| crystal | symmetry | system | experiment | functional | remark | result |
|---|---|---|---|---|---|---|
| Ca6AlGa3As8 | P1 | - | - | r2SCAN | - | atomic volume 24.2 A^3/atom |
| Ba-Zr-Co compound BaZrCo2 | P4/mmm | - | - | PBEsol | - | total magnetic moment per atom 0.10 μ_B/atom |
| ordered Sn0.5Si0.5O2 | Pnc2 | - | - | optB86b-vdW | - | atomic volume 9.9 A^3/atom |
| yttrium aluminum oxide (YAlO3) | P3m1 | - | - | WC | - | directionally averaged hole effective mass (harmonic mean) 1.328 m_e |
| cadmium iron silicide (Cd2Fe3Si) | R-3m | +0.8% biaxial strain parallel to (0001) | - | mBEEF | - | density of states within about 0.2 eV of the Fermi energy 0.470 states/eV per atom; electron spin polarization in an energy window around E_F -29.06 %; largest single-site spin moment (m_max) 2.582 Bohr magnetons; strain energy 0.877 meV/atom; average in-plane normal stress (+ tensile, − compressive) 1.562 GPa |
| Cd2ZnS2Te | I-4m2 | - | - | HSE06 | - | min. optical phonon freq. at Γ (imag. as negative) 40.78 cm^-1 |
| LuGeNO2 | Imma | lattice fixed to that of LaGeNO2 | - | MACE-MPA-0+D3(BJ) (machine-learned potential) | without LO-TO splitting | maximum zone-center phonon frequency (no LO-TO splitting) 598 cm^-1 |
| Sr-Pt-Zn-Al compound SrPt2ZnAl | I-4m2 | - | - | MS0 | - | formation energy -0.84 eV per atom |
| In2GaP2As | Cm | - | - | r2SCAN | - | calculated electronic band gap 0.84 eV |
| ordered RbMg0.5Cd0.5As | P-4m2 | - | - | HSE06 | - | calculated electronic band gap 1.16 eV |
| vanadium titanium carbide (VTi3C4) | Cmmm | - | - | PET-OMat-S (machine-learned potential) | - | isotropic shear modulus μ (Hill approximation) 180.1 GPa; Young's modulus (Voigt–Reuss–Hill average) 437.6 GPa; Poisson's ratio from the Hill-averaged bulk and shear moduli 0.215; longitudinal wave velocity of the polycrystalline aggregate 9.857 km s⁻¹; aggregate shear-wave velocity V_S 5.939 km s⁻¹; elastic Debye temperature θ_D 911.8 K |
| hafnium zirconium titanium sulfide (HfZrTiS6) | Cm | - | - | r²SCAN+D3(BJ) | - | formation energy -1.77 eV per atom |
| In | I4/mmm | -1.5% biaxial strain parallel to (100) | unstrained In (In type, tI2, I4/mmm): a = 3.253, c = 4.947 Å (298 K); unstrained In (face-centred tetragonal, I4/mmm): density 7.31 g/cm³ (293 K) | r2SCAN | - | lattice parameter c 5.006 Å; crystal density 7.367 g/cm³; mean nearest-neighbour distance 3.166 Å; shortest In–X distance (X in the first shell) 3.166 Å; maximum first-shell In–neighbour separation r_max 3.382 Å; out-of-plane strain normal to (100) 1.535 % |
| tungsten zirconium molybdenum sulfide (WZrMo2S8) | P-6m2 | - | - | HSEsol+SOC | - | calculated electronic band gap 0.00 eV |
| lithium scandium lead oxide (LiScPb2O6) | R3 | - | - | PBEsol | - | bulk elastic modulus 104 GPa |
| potassium magnesium lead telluride (K2MgPbTe4) | I-42m | - | - | HSE06 | - | min. optical phonon freq. at Γ (imag. as negative) 44.70 cm^-1 |
| sodium zinc tin telluride (Na2ZnSnTe4) | I-4 | - | - | PBEsol | - | elastic Debye temperature θ_D 105.1 K |
| lutetium palladium platinum phosphide (Lu4Pd3PtP4) | Fmm2 | - | - | PBEsol | - | formation energy -1.25 eV per atom |
| Nb-Mo compound Nb3Mo5 | P-4m2 | - | - | PET-OMAD-S (machine-learned potential) | - | min. optical phonon freq. at Γ (imag. as negative) 139.2 cm^-1 |
| CaMgPH | R-3m | +1% biaxial strain parallel to (11-20) | - | HSE06 | - | atomic volume 18.8 A^3/atom |
| WF5 | C2/c | - | - | r²SCAN+rVV10 | - | crystal density 5.860 g/cm³; mean nearest-neighbour distance 1.878 Å; cell parameter a 9.356 Å; lattice constant b 4.925 Å; lattice parameter c 7.544 Å; cell angle beta (conventional cell) 114.6 degrees |
| orthorhombic RuB2 | - | - | volume 8.97 Å³/atom (diffraction) | HSE06 | - | atomic volume 8.8 A^3/atom |
| VNO | P21/c | - | - | PBEsol | - | calculated electronic band gap 0.48 eV |
| calcium niobium oxide (Ca2NbO3) | C2/m | - | - | r2SCAN | - | formation energy -2.62 eV per atom |
| GeO2 | Pa-3 | - | - | BEEF-vdW | - | Γ-point frequency of the computational cell's topmost phonon branch 657.7 cm^-1 |
| Nb2W2CN3 | Pmm2 | - | - | r²SCAN+SOC | - | density of states within about 0.2 eV of the Fermi energy 0.282 states/eV per atom |
| Hf-Nb-Mn compound HfNbMn2 | P4/mmm | - | - | PBEsol | - | total magnetic moment per atom 0.09 μ_B/atom |
| ordered VMo0.75W0.25 | Fmmm | - | - | PBEsol | - | min. optical phonon freq. at Γ (imag. as negative) 155.3 cm^-1 |
| ordered BeSnP1.5As0.5 | C2 | +2.4% biaxial strain parallel to (001) | - | r2SCAN | - | strain energy 11.08 meV/atom; average in-plane normal stress (+ tensile, − compressive) 3.505 GPa |
| Cr-Ni compound CrNi2 | P63/mmc | lattice fixed to that of CrRh2 | - | r2SCAN | doubtful; without LO-TO splitting | maximum zone-center phonon frequency (no LO-TO splitting) 210 cm^-1 |
| BiSb3S4Te2 | Cm | uniaxial strain ∥ [010]: +1% | - | HISS | - | calculated smallest direct gap 1.057 eV |
| Co-Pd compound CoPd5 | P-62m | - | - | PBEsol+SOC | - | density of states within about 0.2 eV of the Fermi energy 1.403 states/eV per atom; largest single-site spin moment (m_max) 2.164 Bohr magnetons; maximum absolute m_orb over all atomic sites 0.122 Bohr magnetons |